DFT results

Within PET-MAD-S 1.6 (machine-learned potential), HfZr₄Nb₂N₇ (space group C2/m) is found to have a volume of 12 Å³/atom.
MoSTe (space group R3m) was studied in PBE+D3(BJ), where its volume equals 20 Å³/atom.
Within PET-OMat-S (machine-learned potential), calcium tungstate (space group I4₁/a) is found to have a volume of 14 Å³/atom. Measurements on it find a volume of 13.04 Å³/atom (298 K, diffraction).
YInN₂ (space group P4/mmm) was studied in GGA-PBEsol, where its volume equals 13 Å³/atom.
Within PET-OMat-S (machine-learned potential), MgLa₆In (space group P1) is found to have a volume of 34 Å³/atom.
Within r2SCAN+D3(BJ), berndtite (tin disulfide) (space group P3̄m1) is found to have a volume of 23 Å³/atom.
ZrSnSe₄ (space group C2/m) was studied in LDA, where its volume equals 24 Å³/atom.
Within MACE-MPA-0 (machine-learned potential), Mg4CdO5 (space group Immm) is found to have a volume of 11 Å³/atom.
Within GGA-PBEsol, Li₃Si₂ (space group P4/mbm) is found to have a volume of 15 Å³/atom.
Within GGA-PBEsol, chromium(III) fluoride (space group R3̄c) is found to have a volume of 11 Å³/atom.
Within GGA-PBEsol, ordered In₀.₇₅Al₀.₂₅Se (space group I4̄2m) is found to have a volume of 26 Å³/atom.
Within MACE-MPA-0 (machine-learned potential), TiNbN2 (space group I41/amd) is found to have a volume of 10 Å³/atom.
Sn₂PbGeSi₈ (space group Cm) was studied in GGA-PBE, where its volume equals 25 Å³/atom.
bismuth oxyselenide (space group I4/mmm) was studied in r²SCAN, where its volume equals 19 Å³/atom. In experiments on Bi2O2Se (I4/mmm), the volume is 18.49 Å³/atom (diffraction).
Within r2SCAN+SOC, Sn₃PbS₄ (space group Pm3̄m) is found to have a volume of 25 Å³/atom.
CoCu2 (space group I4/mmm) was studied in GGA-PBEsol, where its volume equals 11 Å³/atom.
Within GGA-PBE, ordered Si₂.₅Ge₁.₅C (space group I4̄m2) is found to have a volume of 17 Å³/atom.
Within MACE-MPA-0 (machine-learned potential), manganese arsenide (space group Pnma) is found to have a volume of 15 Å³/atom.
Within GGA-PBEsol, ZrHf₅C₂N₄ (space group C2/m) is found to have a volume of 12 Å³/atom.
SnPb2SiGe4 (space group Amm2) was studied in r²SCAN, where its volume equals 28 Å³/atom.
Li₃Ga₂ (space group R3̄m) was studied in PET-OMAD-S (machine-learned potential), where its volume equals 15 Å³/atom. Experimentally, it has a volume of 15.30 Å³/atom (diffraction).
Within GGA-PBEsol, TaMo₃N₄ (space group P3̄m1) is found to have a volume of 10 Å³/atom.
Within GGA-PBEsol, In₃AsSb₂ (space group I4̄m2) is found to have a volume of 32 Å³/atom.
Sn3SiGe4 (space group Fmm2) was studied in GFN1-xTB (tight binding), where its volume equals 26 Å³/atom.